Relaxed structures from a DFT study of B on O's site in LaAlO3 (R-3c)

They can include metastable forms and reference structures, such as a clean host or a free molecule. Learned potentials proposed many of the starting structures, and made any amorphous part.

A periodic cell (Al40BLa40O119, charge +3), relaxed in r2SCAN:
200
Lattice="-2.6844 -4.6495 13.1107 8.0532 7.7492 8.7405 -13.4219 1.5498 4.3702" pbc="T T T"
O -2.807 0.033 3.224
La -5.343 0.015 3.258
La -0.034 -0.004 3.286
O -1.292 2.249 3.269
O 1.382 2.455 3.313
Al -8.043 1.561 4.344
Al -2.67 1.545 4.366
O -1.365 0.645 5.403
O -6.7 0.68 5.396
La -5.288 3.14 5.403
O -4.027 0.825 5.463
O -9.439 0.867 5.478
O 1.307 0.868 5.456
O -7.867 3.097 5.477
O -2.545 3.071 5.508
La -0.043 3.116 5.484
O 2.918 3.029 5.562
Al -5.318 -0.016 6.531
Al -0.022 0.01 6.561
Al 2.703 4.645 6.564
Al -2.67 4.659 6.566
La -7.704 1.675 7.497
O -6.759 -0.769 7.616
O -1.33 -0.845 7.632
O -5.379 1.595 7.594
O -0.14 1.573 7.614
O -9.372 3.813 7.619
O 1.393 3.787 7.637
O -4.021 -0.678 7.714
La -2.683 1.551 7.654
O -3.962 3.819 7.654
O -6.651 4.009 7.692
O -1.287 4.004 7.692
O 4.081 4.046 7.715
La 5.376 6.213 7.656
O -9.618 -0.035 7.875
B -10.19 1.223 8.129
Al -2.681 -1.55 8.747
Al 0.004 3.101 8.746
Al -7.957 -1.561 8.837
Al -5.309 3.134 8.76
Al -10.803 3.268 8.751
O -9.64 1.861 9.255
O -1.359 -2.451 9.781
La -0.015 -0.005 9.849
O -4.071 2.194 9.809
O 1.308 2.183 9.783
O -6.802 2.389 9.787
O -1.38 2.414 9.845
La -7.991 4.713 9.839
La -2.656 4.652 9.841
La 2.696 4.652 9.834
O -1.371 6.843 9.796
O 3.999 6.829 9.777
O 1.314 7.064 9.841
O -4.04 -2.251 9.861
O -13.317 -0.041 9.886
La -5.297 -0.014 9.858
O -2.539 -0.02 9.871
O -5.205 4.621 9.895
O 0.161 4.626 9.869
O 6.687 7.05 9.85
O -7.802 -0.088 9.956
La -10.925 -0.227 10.127
Al -2.673 1.558 10.934
Al -5.345 6.206 10.937
Al 0.016 6.201 10.921
Al 5.374 6.196 10.925
Al -7.961 1.466 10.962
O -8.306 3.114 11.822
O -9.401 0.712 11.927
La -2.675 -1.552 12.03
O -5.53 -1.508 11.962
O -0.158 -1.53 12
O -3.975 0.688 12.01
O 1.384 0.693 11.999
La -5.324 3.111 12.035
O -2.833 3.135 11.982
La 0.007 3.099 12.013
O 2.546 3.129 11.975
O -6.666 5.324 12
O -1.285 5.342 12.014
O 4.07 5.351 12.007
O -5.521 7.775 11.99
La -2.663 7.763 11.962
O -0.136 7.777 11.988
O -3.981 -3.726 12.089
O -10.903 -1.582 12.058
La -8.02 -1.577 12.063
O -12.069 0.877 12.087
O -1.291 0.92 12.071
O -6.651 0.957 12.126
La -10.781 3.109 12.081
O -3.965 5.589 12.103
O 1.394 5.567 12.067
Al -2.679 -4.642 13.111
Al -5.347 0.002 13.125
Al 0.012 0.009 13.11
Al -8.066 4.641 13.085
Al -2.662 4.647 13.12
Al 2.699 4.65 13.104
Al -10.738 0.004 13.167
O -9.393 -0.881 14.129
O -4.049 -0.928 14.142
O -6.759 3.696 14.095
O -1.374 3.71 14.14
La 0.074 6.189 14.142
La -10.718 -3.102 14.205
O -7.882 -3.125 14.236
La -5.347 -3.102 14.207
O -2.507 -3.129 14.248
O -6.726 -0.691 14.225
O -1.361 -0.682 14.224
O -10.573 1.531 14.233
La -8.043 1.542 14.236
La -2.667 1.542 14.196
La 2.699 1.559 14.193
O 3.997 3.745 14.151
O -9.431 3.941 14.186
O -4.066 3.969 14.22
O 1.307 3.97 14.219
La -5.413 6.18 14.192
La 5.383 6.191 14.197
O -4.059 8.414 14.164
O -12.099 -0.677 14.257
O -5.174 1.513 14.263
O 0.178 1.523 14.263
O -2.442 6.136 14.305
O -7.886 6.152 14.253
O 2.823 6.166 14.25
Al -2.757 7.682 15.152
Al -13.41 -1.545 15.303
Al -8.038 -1.546 15.291
Al -2.678 -1.546 15.288
Al -10.733 3.1 15.3
Al -5.37 3.089 15.289
Al -0.003 3.133 15.29
O -9.357 -2.399 16.343
O -2.822 0.036 16.339
O -5.536 4.672 16.333
O -0.238 4.836 16.302
O -14.719 -2.42 16.365
O -12.04 -2.188 16.445
O -6.67 -2.192 16.445
La -10.728 0.011 16.399
O -8.194 0.025 16.36
La -5.345 0.009 16.376
La 0.011 0.058 16.358
O -6.674 2.238 16.359
O -1.294 2.28 16.39
O -9.352 2.463 16.434
La -8.062 4.648 16.386
La -2.713 4.585 16.393
La 2.727 4.641 16.379
O 5.243 4.668 16.357
O -4.005 6.901 16.352
O -6.679 7.112 16.447
O -3.986 2.469 16.458
O 1.363 2.528 16.469
Al -2.67 1.538 17.487
Al -8.045 1.561 17.48
Al 2.696 1.566 17.482
Al -5.393 6.184 17.466
La -13.401 -1.518 18.537
O -12.098 0.645 18.506
O -1.352 0.602 18.502
O -6.726 0.655 18.52
O 1.348 5.228 18.486
O -4.056 5.285 18.535
O -4.044 0.847 18.591
O -9.415 0.876 18.593
O 1.318 0.856 18.579
O -7.892 3.074 18.608
La -5.373 3.081 18.576
O -2.508 3.055 18.619
La 0.018 3.067 18.595
O 2.874 3.055 18.633
O -6.745 5.492 18.587
O -1.39 5.545 18.559
Al -10.73 0.036 19.654
Al -8.05 4.643 19.659
Al -2.676 4.582 19.685
Al 2.707 4.638 19.67
O -10.892 1.603 20.71
O -5.508 1.577 20.725
O -0.151 1.583 20.708
O -9.366 3.806 20.736
O -3.979 3.757 20.741
O 1.391 3.795 20.745
La -2.673 1.533 20.772
La -8.032 1.571 20.751
O -6.676 3.993 20.814
O -1.28 4.017 20.799
La -5.45 6.162 20.812
Al -5.354 3.089 21.848
Al 0.013 3.095 21.849
O -9.408 2.185 22.882
O -6.729 2.411 22.97
La -8.051 4.641 22.96
O -5.199 4.631 22.968

A periodic cell (Al16BLa16O47, charge +3), relaxed in r2SCAN with forces of up to 0.24 eV/Å left:
80
Lattice="-5.3688 3.0997 8.7405 -5.3688 -3.0997 -8.7405 0 -6.1993 8.7405" pbc="T T T"
La -5.605 -3.157 -5.169
O -6.757 -2.399 -3.259
O -4.009 -2.372 -3.342
O -5.306 -4.693 -3.182
Al -5.364 -3.104 -2.132
La -8.001 -1.563 -1.181
O -5.424 -1.494 -1.164
La -5.355 -6.167 -1.121
La -2.722 -1.548 -1.063
O -6.696 -3.867 -1.047
O -4.032 -3.773 -1.006
Al -8.024 -4.661 0.014
Al -2.682 -4.606 -0.014
Al -5.351 -0.002 0.001
O -9.417 -1.031 0.856
O -6.614 -5.719 0.972
O -4.029 -0.866 1.034
O -3.979 -5.498 1.105
La -5.33 -3.097 1.09
O -6.733 -0.765 1.114
O -1.337 -0.828 1.052
O -7.855 -3.245 1.237
O -2.627 -3.169 1.19
O -4.902 -8.236 1.329
B -9.367 0.047 1.703
Al -7.983 -1.694 2.162
Al -2.687 -1.554 2.18
Al -5.312 -6.148 2.272
O -5.509 -4.524 3.163
O -2.752 0.055 3.218
O -6.675 -7.009 3.256
La -8.043 -4.666 3.305
La -2.679 -4.584 3.316
O -9.394 -2.261 3.26
O -4.045 -2.297 3.284
La -5.295 0.007 3.281
O -1.367 -2.249 3.369
O -6.738 -2.059 3.435
O -4.014 -6.765 3.46
Al -10.728 -3.101 4.376
Al -5.371 -3.066 4.377
Al -2.696 -7.592 4.458
O -6.778 0.566 5.192
O -4.007 -3.998 5.366
O -9.368 -3.946 5.372
O -4.043 0.785 5.449
O -7.952 -6.232 5.503
La -5.371 -6.147 5.505
O -6.692 -3.867 5.454
O -1.314 -3.888 5.485
La -8.045 -1.575 5.514
La -2.72 -1.578 5.498
O -2.507 -6.249 5.643
O -5.23 -1.613 5.591
Al -8.049 -4.646 6.537
Al -5.389 0.019 6.529
Al -2.662 -4.628 6.586
O -5.579 1.651 7.424
O -2.808 -2.994 7.537
O -9.418 -5.436 7.601
La -5.295 -3.069 7.6
O -8.099 -3.039 7.585
O -6.738 -0.716 7.624
O -4.015 -5.399 7.658
O -6.688 -5.327 7.693
O -1.338 -5.186 7.837
O -4.032 -0.59 7.778
La -7.765 -4.406 9.697
O -6.622 -2.333 9.734
La -2.717 -4.646 9.84
La -5.418 -0.065 9.833
O -5.264 -4.668 9.891
O -3.962 -2.336 9.858
Al -5.311 -3.073 10.939
O -6.761 -3.908 11.961
O -5.447 -1.5 11.957
O -4.024 -3.771 12.096
Al -2.705 -4.626 13.115
La -5.338 -3.063 14.164
Al -5.459 -3.154 17.323

A periodic cell (Al16BLa16O47, charge +3), relaxed in r2SCAN with forces of up to 0.18 eV/Å left:
80
Lattice="-5.3688 3.0997 8.7405 -5.3688 -3.0997 -8.7405 0 -6.1993 8.7405" pbc="T T T"
La -5.697 -3.2 -5.321
O -5.452 -4.634 -3.323
O -3.99 -2.354 -3.278
O -6.732 -2.268 -3.195
Al -5.344 -3.119 -2.17
O -3.998 -3.985 -1.155
La -5.391 -6.181 -1.139
O -6.668 -3.89 -1.056
La -8.013 -1.578 -1.145
La -2.694 -1.567 -1.053
O -5.262 -1.611 -1.03
Al -8.047 -4.645 -0.007
Al -5.332 -0.023 -0.001
O -5.561 -7.647 0.929
O -8.233 -3 0.938
O -2.761 -3.064 1.023
O -3.997 -5.506 1.086
La -5.313 -3.114 1.058
O -6.684 -0.799 1.103
O -1.291 -0.76 1.121
O -6.747 -5.243 1.226
O -4.006 -0.706 1.165
O -9.146 -0.36 1.728
Al -5.444 -6.197 2.083
Al -7.937 -1.739 2.174
Al -2.699 -1.585 2.176
B -8.571 0.284 2.839
O -3.73 -7.73 3.049
O -6.626 -2.5 3.147
O -1.303 -2.42 3.187
O -6.6 -7.047 3.309
La -8.061 -4.693 3.293
La -2.639 -4.606 3.27
O -9.285 -2.378 3.343
O -3.986 -2.394 3.286
La -5.308 -0.014 3.272
O -5.126 -4.869 3.38
O -2.699 -0.079 3.371
Al -10.711 -3.128 4.377
Al -5.34 -3.14 4.362
Al -2.705 1.555 4.388
Al -7.942 1.602 4.532
O -2.864 -6.106 5.297
O -8.129 -6.164 5.394
O -6.726 -3.908 5.379
O -1.368 -3.879 5.427
O -5.486 -1.491 5.36
La -5.381 -6.191 5.504
La -8.037 -1.579 5.488
La -2.711 -1.601 5.502
O -4.064 0.823 5.463
O -9.429 -3.831 5.581
O -4.049 -3.752 5.59
O -6.701 0.894 5.629
Al -8.031 -4.661 6.507
Al -2.681 -4.666 6.536
Al -5.339 0.002 6.575
O -1.323 -5.599 7.465
O -3.982 -0.915 7.507
O -6.663 -5.498 7.555
O -7.904 -3.089 7.613
La -5.285 -3.077 7.611
O -3.974 -5.46 7.662
O -9.314 -5.448 7.748
O -2.543 -3.179 7.738
O -6.653 -0.753 7.693
O -5.135 1.502 7.882
Al -0.069 -6.121 8.693
Al -8.027 -1.524 8.725
La -7.859 -4.471 9.546
O -5.408 -4.607 9.755
La -2.721 -4.644 9.804
O -4.039 -2.312 9.798
La -5.381 -0.062 9.83
O -6.712 -2.254 9.913
Al -5.332 -3.112 10.936
O -3.943 -3.949 11.913
O -6.617 -3.939 12.089
O -5.258 -1.612 12.086
La -5.316 -3.085 14.191

A periodic cell (Al40BLa40O119, charge +3), relaxed in r2SCAN:
200
Lattice="-2.6844 -4.6495 13.1107 8.0532 7.7492 8.7405 -13.4219 1.5498 4.3702" pbc="T T T"
O 1.607 1.589 3.026
O -1.235 2.205 3.314
O -2.733 -0.097 3.397
La -0.372 -0.108 3.45
Al -8.027 1.527 4.366
Al -2.74 1.563 4.401
O 2.554 3.205 5.287
O -2.731 3.153 5.374
O -9.448 0.835 5.455
O 1.289 0.837 5.454
O -4.12 0.871 5.455
La -5.377 3.094 5.47
La -0.045 3.098 5.526
O -6.779 0.816 5.59
O -1.434 0.79 5.582
O -11.898 1.187 6.094
Al -5.373 -0.008 6.561
Al -0.002 -0.02 6.59
Al -2.691 4.633 6.564
Al 2.672 4.64 6.552
B -11.32 1.839 7.199
O -3.958 -0.837 7.528
O -6.635 3.797 7.518
O -1.283 3.806 7.542
O 4.081 3.764 7.485
La -8.007 1.548 7.646
La 5.329 6.184 7.646
O -6.642 -0.88 7.671
O -1.27 -0.879 7.7
La -2.703 1.531 7.671
O 0.027 1.466 7.749
O -9.317 3.765 7.696
O -3.959 3.774 7.679
O 1.405 3.764 7.664
O -5.343 1.462 7.765
O 2.747 6.099 7.764
Al -2.691 -1.566 8.747
Al -5.368 3.093 8.746
Al -0.007 3.084 8.75
Al -10.662 3.15 8.891
O -8.124 0.068 9.718
O -2.733 0.055 9.745
O -5.441 4.731 9.724
O -0.04 4.702 9.742
O 5.297 4.715 9.707
O -4.106 -2.25 9.808
O -13.495 0.026 9.771
La -5.376 -0.017 9.829
La -0.007 -0.014 9.84
O -6.786 2.406 9.812
O -1.409 2.39 9.824
La -2.685 4.626 9.828
La 2.662 4.628 9.832
La -7.995 4.659 9.845
O 1.279 7.043 9.812
La -10.749 -0.047 9.867
O 1.276 2.363 9.946
O -1.404 7.012 9.947
O 3.978 7.034 9.944
O 6.714 7.038 9.872
O -6.785 -2.253 9.978
O -1.436 -2.312 9.967
O -9.467 2.35 9.961
O -4.094 2.384 9.961
Al -8.05 1.53 10.93
Al -2.691 1.544 10.931
Al 2.679 1.547 10.932
Al 5.32 6.15 10.91
Al 0.003 6.185 10.923
Al -5.347 6.197 10.954
O -12.006 0.706 11.895
O -6.651 0.676 11.876
O -1.303 0.692 11.923
O -3.965 5.314 11.875
O 1.4 5.361 11.908
La -8.063 -1.555 12.018
La -2.718 -1.528 11.975
O -3.973 0.691 12.043
La -5.37 3.082 12.012
La -0.007 3.103 12.01
O -1.279 5.342 12.05
O 4.077 5.309 12.031
La -2.65 7.731 11.953
La 2.675 7.736 12.015
O -5.289 -1.651 12.146
O -10.673 -1.628 12.099
O -9.329 0.685 12.052
O 1.407 0.715 12.052
O -7.99 3.011 12.124
O -2.622 3.012 12.134
O 2.729 3.019 12.115
La -10.752 3.075 12.079
O -6.641 5.352 12.056
O 0.042 7.675 12.108
O -5.192 7.679 12.282
Al -2.763 -4.572 13.073
Al -10.741 -0.019 13.107
Al -5.384 0 13.108
Al 0.003 0.04 13.099
Al -8.069 4.631 13.104
Al -2.695 4.641 13.104
Al 2.679 4.627 13.104
O -2.859 -2.981 14.027
O -2.821 6.302 14.046
O -8.104 -3.042 14.1
O -12.16 -0.721 14.138
O -10.796 1.596 14.123
O -5.467 1.631 14.079
O -0.088 1.619 14.106
O 2.647 6.256 14.103
La -5.428 -3.104 14.183
O -1.35 -0.804 14.223
O -6.786 -0.707 14.173
La -8.045 1.54 14.191
La 2.7 1.547 14.195
La -2.688 1.559 14.183
O -9.474 3.942 14.171
O -4.092 3.928 14.188
O 1.267 3.946 14.177
La -5.42 6.114 14.211
La 0.053 6.172 14.179
O -9.47 -0.735 14.328
O 3.95 3.911 14.331
O -6.784 3.951 14.346
O -1.42 3.971 14.348
La 5.302 6.121 14.264
O -4.107 -0.639 14.358
Al -13.418 -1.562 15.241
Al -2.779 -1.552 15.207
Al -8.054 -1.563 15.295
Al -5.372 3.069 15.298
Al -0.008 3.103 15.294
Al -2.596 7.579 15.28
O -3.948 2.168 16.241
O 1.403 2.226 16.246
O -12.003 -2.36 16.266
O -6.629 -2.377 16.26
La -10.667 0.039 16.345
O -9.326 2.258 16.266
O -6.675 6.87 16.281
O -1.262 6.905 16.27
O -9.309 -2.43 16.415
O -13.349 -0.013 16.393
La -5.407 0.004 16.407
La 0.04 0.07 16.377
O -6.64 2.227 16.42
O -1.286 2.225 16.412
La -8.071 4.622 16.405
La -2.692 4.583 16.421
La 2.663 4.633 16.4
O -3.932 6.87 16.428
O -14.666 -2.413 16.494
O -2.494 -0.231 16.523
O -8.014 -0.077 16.485
O -5.293 4.539 16.504
O 0.058 4.556 16.505
O 5.404 4.57 16.476
Al -8.049 1.543 17.491
Al -2.672 1.505 17.491
Al 2.691 1.548 17.491
Al -5.367 6.151 17.497
Al 0.004 6.183 17.489
La -13.224 -1.381 18.286
O 2.598 3.178 18.442
O -10.759 -1.476 18.461
O -4.084 0.807 18.534
O -8.104 3.153 18.481
O -2.768 3.153 18.461
O -1.421 5.487 18.539
O 1.282 0.847 18.557
O -9.454 0.856 18.556
La -5.372 3.071 18.588
La -0.004 3.091 18.583
O -6.786 5.472 18.55
O -6.773 0.816 18.696
O -12.118 0.85 18.684
O -1.408 0.859 18.724
O -4.1 5.469 18.715
Al -10.71 0.001 19.682
Al -8.054 4.622 19.669
Al -2.689 4.627 19.669
Al 2.671 4.636 19.655
O 4.07 3.741 20.579
O -6.644 3.804 20.647
O -1.281 3.787 20.629
La -8.04 1.539 20.76
La -2.69 1.545 20.771
O -9.32 3.773 20.797
O -3.957 3.782 20.795
O 1.402 3.778 20.777
La -5.374 6.181 20.752
O -10.662 1.461 20.891
O -5.326 1.47 20.852
Al -5.367 3.085 21.849
Al -0.006 3.081 21.848
O -6.777 2.407 22.944
La -8.055 4.635 22.905
La -2.666 4.642 22.932
O -5.421 4.694 22.863
O -9.443 2.427 23.134

A periodic cell (Al16BLa16O47, charge -2, atomic moments summing to 0.7 μB), relaxed in r2SCAN with forces of up to 0.10 eV/Å left:
80
Lattice="-5.3688 3.0997 8.7405 -5.3688 -3.0997 -8.7405 0 -6.1993 8.7405" pbc="T T T"
La -5.228 -3.096 -5.478
O -5.158 -4.594 -3.364
O -6.777 -2.424 -3.263
O -4.105 -2.026 -3.116
Al -5.355 -3.092 -2.191
O -6.633 -4.084 -1.171
La -5.319 -6.201 -1.099
O -3.95 -3.783 -1.112
La -2.674 -1.56 -1.099
La -8.039 -1.542 -1.103
O -5.541 -1.616 -1.027
Al -5.357 -0.02 -0.015
O -9.472 -1.046 0.93
O -7.835 -3.138 1.015
O -6.74 -0.693 1.034
O -5.149 -7.768 1.109
O -6.769 -5.599 1.053
O -4.093 -5.283 1.093
La -5.347 -3.087 1.092
O -2.548 -3.079 1.052
O -4.079 -0.875 1.1
O -1.406 -0.636 1.091
Al -8.068 -1.64 2.114
Al -5.355 -6.196 2.186
Al -2.67 -1.538 2.188
O -9.357 -2.652 3.141
O -6.6 -2.303 3.21
O -6.642 -7.105 3.253
La -8.034 -4.665 3.27
O -5.548 -4.652 3.261
La -2.66 -4.64 3.267
O -3.938 -2.478 3.258
O -1.274 -2.237 3.255
B -8.233 -0.015 3.287
La -5.463 0 3.268
O -2.846 -0.025 3.301
O -3.98 -6.682 3.368
Al -10.724 -3.104 4.35
Al -5.36 -3.111 4.347
Al -2.69 -7.662 4.422
Al -2.67 1.536 4.35
O -7.916 -6.177 5.424
La -5.387 -6.181 5.447
La -8.026 -1.524 5.416
O -5.23 -1.522 5.415
La -2.673 -1.522 5.422
O -2.468 -6.121 5.468
O -9.459 -3.973 5.469
O -4.094 -3.987 5.455
O -6.759 -3.749 5.47
O -1.398 -3.666 5.511
O -6.741 0.739 5.535
O -4.076 0.918 5.47
Al -8.049 -4.641 6.55
Al -2.674 -4.625 6.565
Al -5.359 0.018 6.552
O -9.324 -5.56 7.612
O -3.953 -5.587 7.625
O -6.623 -5.328 7.611
La -5.393 -3.104 7.638
O -6.621 -0.919 7.639
O -3.95 -0.655 7.624
O -5.546 1.561 7.628
O -1.258 -5.257 7.678
O -8.184 -3.125 7.67
O -2.897 -3.126 7.671
Al -8.049 -1.562 8.727
Al -2.675 -1.576 8.713
Al -5.355 3.086 8.726
O -5.231 -4.631 9.801
O -6.766 -2.414 9.842
La -5.388 -0.012 9.821
La -8.019 -4.687 9.871
La -2.676 -4.68 9.853
O -4.093 -2.173 9.85
Al -5.358 -3.087 10.931
O -6.596 -3.93 12.044
O -3.934 -3.766 11.987
O -5.54 -1.59 12.076
La -5.348 -3.114 14.189

A periodic cell (Al40BLa40O119, charge -2, atomic moments summing to 0.7 μB), relaxed in r2SCAN:
200
Lattice="-2.6844 -4.6495 13.1107 8.0532 7.7492 8.7405 -13.4219 1.5498 4.3702" pbc="T T T"
La -5.362 0.001 3.272
O -2.861 0.005 3.274
La 0.136 0.007 3.27
O -1.281 2.221 3.268
O 1.369 2.643 3.376
Al -8.04 1.536 4.347
Al -2.67 1.554 4.364
O -9.422 0.799 5.347
La -2.656 -1.525 5.442
O -6.766 0.638 5.443
O -1.422 0.664 5.48
O -4.097 0.92 5.461
O -7.92 3.086 5.48
La -5.377 3.09 5.473
O -2.539 3.114 5.461
La -0.013 3.125 5.463
O 2.869 3.165 5.486
O 1.244 1.064 5.626
Al -5.365 0.01 6.554
Al 0.005 0.027 6.568
Al 2.688 4.665 6.555
O -6.605 -0.922 7.647
O -1.256 -0.931 7.618
O -3.934 -0.624 7.645
B -10.881 1.552 7.647
La -8.166 1.555 7.641
O -5.519 1.554 7.646
La -2.688 1.561 7.644
O -3.944 3.743 7.649
O 1.411 3.736 7.639
O -6.612 4.029 7.638
La 5.374 6.199 7.637
O -0.216 1.534 7.728
O -9.276 3.885 7.706
O -1.271 4.024 7.657
O 4.107 4.01 7.657
Al -2.675 -1.541 8.731
Al -5.372 3.099 8.732
Al -0.003 3.106 8.75
Al -10.753 3.201 8.805
O -1.408 -2.456 9.809
O -4.094 -2.163 9.839
O -13.222 0.036 9.79
La -10.712 0.031 9.797
O -7.922 0.027 9.797
La -5.378 0.013 9.816
O -2.495 0.017 9.819
La 0.013 0.006 9.831
O -4.098 2.191 9.829
O 1.271 2.202 9.842
O -6.768 2.471 9.847
La -8.05 4.643 9.826
O -5.202 4.654 9.827
La -2.687 4.66 9.828
O 0.182 4.66 9.818
La 2.697 4.654 9.829
O -1.408 6.834 9.806
O 3.957 6.841 9.824
O 1.283 7.103 9.808
O 6.631 7.105 9.805
O -9.427 2.315 9.947
O -1.421 2.508 9.872
Al -5.356 -3.085 10.928
Al -8.041 1.569 10.939
Al -2.68 1.56 10.927
Al -5.37 6.21 10.908
Al 0.016 6.199 10.904
Al 5.388 6.208 10.923
O -5.578 7.781 11.933
O -3.939 -3.703 12.03
La -13.397 -1.534 12.003
La -8.051 -1.548 12.011
O -5.538 -1.549 12.02
La -2.663 -1.546 12.019
O -0.159 -1.51 11.969
O -9.299 0.634 12.03
O -3.94 0.63 12.003
O 1.428 0.651 12.011
O -12.002 0.904 12.029
O -6.622 0.898 12.002
O -1.26 0.936 12.027
La -10.721 3.106 12.016
La -5.377 3.106 12.015
O -2.867 3.103 12.026
La 0.012 3.108 12.016
O 2.535 3.103 12.02
O -6.63 5.296 12.011
O -1.258 5.278 11.985
O 4.103 5.294 12.004
O -3.954 5.572 12.007
O 1.432 5.556 12.007
O -0.109 7.749 11.959
La -2.668 7.756 12.008
O -10.885 -1.585 12.064
O -8.158 3.091 12.08
Al -10.728 -0.001 13.108
Al -5.36 -0.005 13.1
Al 0.008 0.004 13.105
Al -2.682 4.643 13.097
Al -8.044 4.654 13.119
Al 2.697 4.656 13.106
O -4.119 8.256 14.034
O -7.886 -3.094 14.194
La -5.343 -3.11 14.214
O -2.486 -3.116 14.228
O -9.465 -0.907 14.209
O -4.092 -0.927 14.174
O -12.145 -0.63 14.206
O -6.781 -0.627 14.209
O -1.416 -0.627 14.194
O -10.569 1.555 14.205
La -8.046 1.554 14.206
O -5.197 1.551 14.191
La -2.681 1.556 14.205
O 0.178 1.555 14.197
La 2.695 1.555 14.199
O -1.4 3.731 14.188
O 3.964 3.744 14.193
O -6.776 3.752 14.219
O -9.464 4.021 14.218
O -4.103 4.015 14.216
O 1.283 4.014 14.2
O -7.901 6.203 14.197
La -5.377 6.187 14.195
O -2.495 6.153 14.154
La 0.007 6.213 14.197
O 2.863 6.205 14.196
Al -2.695 7.658 15.221
Al -13.413 -1.54 15.287
Al -8.047 -1.546 15.295
Al -2.682 -1.527 15.305
Al -10.73 3.106 15.297
Al -5.369 3.097 15.304
Al 0.02 3.097 15.29
O -2.902 0.063 16.344
O -3.995 6.661 16.275
O -1.218 6.967 16.312
O -9.31 -2.452 16.389
O -14.687 -2.444 16.36
O -11.987 -2.185 16.367
O -6.638 -2.189 16.389
La -10.743 0.001 16.389
O -8.22 -0.007 16.392
La -5.371 -0.008 16.385
La 0.027 0.009 16.382
O -6.635 2.15 16.367
O -1.257 2.191 16.375
O -9.312 2.462 16.389
O -3.953 2.486 16.399
O 1.446 2.461 16.378
O -5.59 4.593 16.442
O -0.105 4.604 16.408
La -8.052 4.662 16.387
La -2.654 4.65 16.383
La 2.697 4.657 16.378
O 5.204 4.661 16.386
O -6.645 7.089 16.385
Al -8.047 1.546 17.474
Al -2.687 1.563 17.469
Al 2.706 1.564 17.471
Al -5.365 6.19 17.463
Al 0.016 6.183 17.467
La -13.399 -1.574 18.6
O -6.793 0.64 18.573
O -12.137 0.659 18.554
O -1.421 0.656 18.561
O -9.464 0.908 18.56
O -4.104 0.923 18.579
O 1.281 0.937 18.573
O -7.88 3.111 18.562
La -5.36 3.108 18.564
O -2.517 3.107 18.566
La 0.009 3.111 18.562
O 2.869 3.117 18.568
O -4.097 5.299 18.579
O 1.279 5.308 18.579
O -1.394 5.548 18.581
O -6.775 5.597 18.598
Al -10.726 0.025 19.666
Al -5.374 0.009 19.665
Al -8.038 4.668 19.663
Al -2.673 4.657 19.661
O -10.848 1.604 20.721
O -3.937 3.724 20.741
O 1.431 3.732 20.745
O -6.617 4.027 20.749
O -0.151 1.547 20.753
La -8.054 1.559 20.753
O -5.535 1.555 20.751
La -2.677 1.553 20.75
O -9.291 3.762 20.755
O -1.251 4.002 20.75
Al -5.36 3.105 21.837
Al 0.014 3.101 21.842
O -9.467 2.177 22.909
O -6.781 2.466 22.925
La -2.673 4.649 22.932
La -8.035 4.66 22.934
O -5.194 4.655 22.926
Al -8.047 4.638 26.198

A periodic cell (Al16BLa16O47, charge -2, atomic moments summing to 0.7 μB), relaxed in r2SCAN with forces of up to 0.21 eV/Å left:
80
Lattice="-5.3688 3.0997 8.7405 -5.3688 -3.0997 -8.7405 0 -6.1993 8.7405" pbc="T T T"
La -5.309 -3.078 -5.488
O -5.312 -4.514 -3.461
O -6.767 -2.256 -3.174
O -4.1 -2.028 -3.111
Al -5.364 -3.079 -2.19
O -6.659 -4.048 -1.171
O -3.985 -3.921 -1.19
La -5.333 -6.188 -1.106
La -8.057 -1.513 -1.102
La -2.692 -1.54 -1.075
O -5.423 -1.665 -0.934
O -8.053 -3.012 0.861
O -5.367 -7.647 0.96
O -2.676 -3.003 0.967
O -6.753 -0.687 1.038
O -4.082 -5.279 1.102
La -5.356 -3.092 1.08
O -9.46 -0.752 1.118
O -1.403 -0.643 1.099
O -6.75 -5.332 1.206
O -4.066 -0.704 1.178
Al -8.052 -1.644 2.14
Al -5.363 -6.171 2.189
Al -2.688 -1.534 2.19
O -9.38 -2.637 3.139
O -6.638 -2.586 3.063
O -6.671 -7.074 3.243
O -3.991 -6.936 3.185
La -2.682 -4.649 3.247
O -1.306 -2.383 3.173
La -5.44 0.016 3.245
La -8.047 -4.671 3.279
O -3.972 -2.442 3.252
O -5.319 -4.754 3.447
B -8.045 -0.103 3.431
O -2.695 -0.083 3.403
Al -2.684 -7.661 4.437
Al -5.375 -3.095 4.357
Al -2.683 1.548 4.363
O -8.055 -6.104 5.338
O -2.69 -6.002 5.311
O -5.428 -1.407 5.273
La -8.05 -1.462 5.356
La -2.693 -1.522 5.436
La -5.379 -6.174 5.462
O -6.755 -3.751 5.487
O -1.387 -3.68 5.524
O -4.07 0.908 5.484
O -9.453 -3.811 5.561
O -4.079 -3.73 5.605
O -6.723 1.02 5.702
Al -8.055 -4.622 6.556
Al -2.687 -4.618 6.565
Al -5.372 0.021 6.553
O -6.658 -5.47 7.529
O -1.285 -5.499 7.527
O -3.983 -0.893 7.491
O -3.986 -5.555 7.612
O -9.352 -5.533 7.609
La -5.396 -3.081 7.641
O -6.651 -0.886 7.627
O -8.055 -3.202 7.798
O -2.675 -3.231 7.836
O -5.316 1.433 7.806
Al -5.377 -6.202 8.727
Al -8.052 -1.55 8.717
Al -2.685 -1.565 8.718
Al -5.365 3.094 8.725
O -5.378 -4.552 9.706
La -5.37 0.013 9.834
La -8.051 -4.697 9.918
La -2.694 -4.654 9.853
O -6.754 -2.241 9.922
O -4.083 -2.178 9.866
Al -5.372 -3.074 10.928
O -3.973 -3.92 11.911
O -6.644 -3.885 12.019
O -5.413 -1.651 12.175
Al -5.367 0.001 13.093
La -5.364 -3.093 14.193
